GGA-PBE gives stannite Cu2ZnSnS4 (+2.4% biaxial strain in the (100) plane) (remark: doubtful) a strain normal to the (100) plane of -2.999 %.

GGA-PBEsol gives Sn3Se2Te (space group I4/mmm) (+2% biaxial strain in the (100) plane) an energy relative to the unstrained cell of 5.834 meV/atom and a mean in-plane stress, positive in tension of 1.669 GPa.

PBE+D3(BJ) gives ordered In0.25Ga0.75Se0.5S0.5 (space group P3m1) (-1.5% uniaxial strain along [1-100]) a lowest optical phonon at the zone centre (negative if imaginary) of 19.35 cm⁻¹.

LDA+SOC predicts that platinum telluride (PtTe2) (space group P-3m1) (+2% uniaxial strain along [0001]) has a density of states within about 0.2 eV of the Fermi level of 0.468 states/eV per atom and a mean Fermi velocity of 5.239 10⁵ m/s.

GGA-PBEsol gives zinc telluride (ZnTe) (+0.5% biaxial strain in the (110) plane) (remark: without LO-TO splitting) a highest zone-center phonon frequency of 180 cm⁻¹. In the lab, unstrained ZnTe (F-43m) shows a highest zone-centre phonon of 176.8 cm⁻¹ (inelastic neutron scattering at room temperature).

r²SCAN predicts that Na2CO3 (space group P63/mmc) (+4.5% biaxial strain in the (0001) plane) has a theoretical band gap of 3.80 eV.

MACE-MPA-0 (machine-learned potential) gives lanthanum lutetium aluminum oxide (LaLu2AlO6) (space group P3m1) a volume of 12.8 Å³ per atom.

PET-OMat-S (machine-learned potential) gives hafnium tin platinum sulfide (HfSnPt2S8) (space group C2/m) a bulk modulus of 42 GPa.

RPBE gives SnSiO4 (space group F-43m) (at 1.5 GPa) a theoretical band gap of 3.20 eV.

PBE+U predicts that intermetallic Eu4Pd13Au9 (space group P-6m2) has a lattice constant a of 12.10 Å and a lattice constant c of 4.220 Å.

SevenNet-l3i5 (machine-learned potential) gives ordered W0.5Mo0.5N (space group P-3m1) a lowest optical phonon at the zone centre (negative if imaginary) of -101.7 cm⁻¹.

r²SCAN gives intermetallic Zr6PtZn (space group Pm-3) (remark: doubtful: it includes the strain energy of another functional's geometry) a formation energy of -0.35 eV per atom.

GGA-PBE predicts that ordered Hf0.5Zr0.5N (space group P-6m2) has a density of states within about 0.2 eV of the Fermi level of 0.269 states/eV per atom and a mean Fermi velocity of 4.643 10⁵ m/s.

GGA-PBEsol gives GeSi2O6 (space group C2) a lattice constant a of 8.666 Å, a lattice constant b of 4.931 Å, a lattice constant c of 5.511 Å, a density of 3.170 g/cm³, a mean distance to the nearest neighbour of 1.639 Å and a β of the conventional cell of 90.64 °.

MACE-MPA-0 (machine-learned potential) predicts that intermetallic TaNbV3Mn (space group R3m) has a shear modulus (Hill average) of 86.65 GPa, a Young's modulus (Hill average) of 229.4 GPa, an elastic constant C11 of 322.0 GPa, an elastic constant C12 of 145.2 GPa, an elastic constant C13 of 167.3 GPa and an elastic constant C33 of 357.9 GPa.

SCAN predicts that MnTiO3-I (+2% uniaxial strain along [0001]) has a hole mass (harmonic mean over directions) of 2.463 m_e and a largest spin moment on one atom of 4.414 μB. In the lab, unstrained MnTiO3 (R-3) shows an ordered moment of 4.529 μB (for Mn, 5 K, neutron powder diffraction).